First-principles data

Calculations on CoNiB2 (P21/m) with DFT-PBEsol yield a volume of 7.7 Å³ per atom. Calculations on ordered In$_{1.5}$Al$_{0.5}$O$_{3}$ (R3) with DFT-PBEsol yield a volume of 11.6 Å³ per atom. Calculations on BiBr$_{2}$S$_{2}$Sb (Pmn2$_{1}$) with PET-OMat-S+D3(BJ) (machine-learned potential) yield a volume of 26.5 Å³ per atom. With DFT-r2SCAN, we obtain for O$_{4}$TiW (Cmmm) a volume of 10.8 Å³ per atom. Calculations on C$_{3}$Si$_{4}$Sn$_{5}$ (Cm) with DFT-PBE yield a volume of 20.1 Å³ per atom. With PET-MAD-S 1.6 (machine-learned potential), we obtain for CrB-type CaSi a volume of 23.8 Å³ per atom. Experiment gives it a volume of 24.22 Å³/atom (diffraction). With MACE-MPA-0+D3(BJ) (machine-learned potential), we obtain for GaInO$_{6}$Sc$_{2}$ (Cm) a volume of 12.8 Å³ per atom. Calculations on Br$_{3}$INa$_{4}$O$_{12}$ (R3) with MACE-MPA-0 (machine-learned potential) yield a volume of 16.2 Å³ per atom.